DFT results

At the MACE-MPA-0 (machine-learned potential) level, InAl₃N₂P₂ in P3m1 (remark: without LO-TO splitting) shows a top optical phonon of 647 cm-1. At the LDA level, RbMgBiBr6 in P312 (remark: doubtful: it relaxed to a cell whose proportions differ from the given one's by over 8%; without LO-TO splitting) shows a top optical phonon of 251 cm-1. At the GGA-PBEsol level, Na₂SnTeO₆ in R3 (-1% uniaxial strain along [0001]) (remark: without LO-TO splitting) shows a top optical phonon of 652 cm-1. At the r2SCAN+D3(BJ) level, scheelite-type scandium vanadate (remark: without LO-TO splitting) shows a top optical phonon of 844 cm-1. When it is measured, the highest zone-centre phonon is 826.1 cm⁻¹ (powder, Raman). At the GGA-PBEsol level, Nb₂In in I4/mmm (remark: without LO-TO splitting) shows a top optical phonon of 199 cm-1. At the GGA-PBEsol level, Mg₆SO₃Se₂ in P1 (+3% biaxial strain in the (100) plane, other dimensions held) (remark: without LO-TO splitting) shows a top optical phonon of 508 cm-1. According to PET-OMat-S (machine-learned potential), CaLaAgSeTe₂ in Cmcm (remark: without LO-TO splitting) has a top optical phonon of 156 cm-1. According to r²SCAN, α-silver aluminate (at 3 GPa) (remark: without LO-TO splitting) has a top optical phonon of 727 cm-1. Experiment gives AgAlO2 (3-layer polytype, R-3m) at ambient pressure a highest zone-centre phonon of 711 cm⁻¹ (powder, Raman).